DFT results

When the elementary step HCO* + * → CH* + O* on RuAl(100) with Al termination is calculated with harmonic transition-state theory on r2SCAN+rVV10//rev-vdW-DF2 (remark: the same calculation in rev-vdW-DF2 missed its lab check on barriers), the log10 k_f(200 °C) in s⁻¹ is 8.3, the log10 k_f(300 °C) in s⁻¹ is 9.2, the log10 k_f(400 °C) in s⁻¹ is 9.8 and the 300 °C reverse rate constant per site at unit coverages, log10(k/s⁻¹) is 3.2.
When an O atom (bonded to 2 In and 1 Zn; 2.73 Å from the defect) at interstitial H (charge -1; as H on metal; nearest metals Zn at 1.6 Å, Zn at 2.6 Å, Ga at 2.7 Å, Zn at 3.1 Å and In at 3.1 Å) in underdense amorphous InGaZnO4 of density 5.24 g/cm³ is calculated with r²SCAN (remark: not checked against measurements; a learned potential made the glass; usually not the lowest form at this charge; without the cell's charged background, about 0.2 eV higher per unit of positive charge; with the core hole its sign may differ), the initial-state O 1s core-level shift (CLS) from the mean O binding energy in the defect-free film is -0.05 eV and the initial-state O 1s core-level binding energy shift relative to the same atom in the defect-free structure is -0.24 eV.
When Mo(CO)6 adsorbed on NH2/OH/NH-terminated amorphous Si2N2O (1.7, 3.4 and 3.4 groups/nm², respectively) (slab cell with a surface area of 1.18 nm²) is calculated with rev-vdW-DF2//r2SCAN+rVV10 (remark: not checked against measurements; one patch of a glass that a learned potential made; the slab has a lower form), the molecular E_ads, negative for exothermic adsorption is -0.49 eV.
We ran PBEsol on HSE06 geometries on Cu incorporated on the Ga sublattice (Cu_Ga) in wurtzite GaN (No. 186) (charge -1, spin 1/2, about Cs symmetry, nucleus: Cu with 4 N at 1.96 to 2.05 Å, part of the defect and with the most spin) (remark: transition-metal guests' couplings missed their lab check; not a gapped ground state in this method; much of the isotropic part may be the PAW potential's error; the orbital term is left out, and may be large) and found that its isotropic ⁶³Cu HFCC is -130 MHz.
When Ar at a vacancy trap on the Sc sublattice of Al3Sc (No. 221) (Ar in 12-fold Al coordination) is calculated with r²SCAN, the closest Ar-Al contact is 2.92 Å and the Ar–vacancy distance (vacancy on the nearest ideal Sc site) is 0.00 Å.
When interstitial H in amorphous Ga-Zn oxide (Ga:Zn = 1:2) (156-atom sample no. 4) is calculated with r2SCAN + transition-state theory (remark: a learned potential made the glass; not checked against measurements), the D_H/D_D at 100 °C is 2.2, the D_H/D_D at 200 °C is 1.7, the D_H/D_D at 300 °C is 1.5 and the D_H/D_D at 400 °C is 1.4.
When a vacancy–vacancy defect pair (Vac_O–Vac_Mg) in MgO (No. 225) (most favourable atomic arrangement for each defect charge) is calculated with HSE (remark: the supercell may bias an open shell's anisotropy; not checked against measurements), the biaxial strain coefficient of the defect formation energy ((001) plane, tensile positive), lowest value over all orientations, charge state -1, Fermi energy at the valence-band edge is -82 meV/%, the maximum dE_f/dε over defect orientations for biaxial tensile strain in the (001) plane, q = -1, E_F at the VBM is -32 meV/%, the strain sensitivity of the defect formation energy under [110] uniaxial tensile stress, signed minimum over orientations (q = -1, Fermi level at VBM) is -39 meV/% and the strain coefficient of the formation energy (tension positive) for uniaxial loading along [110] with free lateral relaxation, most positive over orientations, charge -1, Fermi level at E_V is -15 meV/%.
We ran DD-PBE0 on a single water molecule incorporated molecularly or as two hydroxyl groups in amorphous indium gallium zinc oxide (In:Ga:Zn = 4:2:3) (at a site beside a void where it rests at charge 0 as two hydroxyls, with O bonded to Zn at 2.00 Å, In at 2.28 Å, In at 2.30 Å, and O bonded to Ga at 1.92 Å, In at 2.25 Å, Fermi level at the conduction band minimum, against water vapour) (remark: a learned potential made the glass; not checked against measurements, and a related check on crystals missed; without dispersion; one site in one model) and found that its formation energy in charge state 0 is -1.41 eV.
We ran optB88-vdW//rev-vdW-DF2 on PH3 on Si-terminated CoSi2(111) (remark: the same calculation in rev-vdW-DF2 missed its lab check) and found that its chemisorption or physisorption energy (negative if bound) is -1.16 eV.
We ran HISS on O interstitial in amorphous In2O3 (site whose q = 0 relaxed structure is a peroxide, In–O distances 2.15 and 2.40 Å to one O and 2.20, 2.23 and 2.26 Å to its partner) (remark: a learned potential made the glass; not checked against measurements, and a related check on crystals missed; a single hole may be bound too weakly; one site in one model) and found that its E_CBM - E(0/1−) is 0.07 eV, its E_CBM - E(1−/2−) is 1.37 eV, its E(0/1−) - E_VBM is 2.79 eV and its E(1−/2−) - E_VBM is 1.48 eV.
We ran optB88-vdW//PBE0-D3(BJ) on the gas-phase reaction Ta((CH3)3CN)(N(CH3)2)3 → Ta((CH3)3CN)(CH3NCH2)(N(CH3)2) + HN(CH3)2 (remark: the same calculation in ωB97M-V missed its lab check on main-group barriers; the saddle lies below the separated products) and found that its activation enthalpy of an individual reaction step at 298 K is 149.6 kJ mol⁻¹.
Measurements on La3Cu4P4O2 (I4/mmm) find a = 4.033, c = 26.765 Å. We ran r²SCAN on La3Cu4P4O2 (No. 139) and found that its lattice constant a is 4.043 Å and its cell parameter along the c axis is 26.880 Å.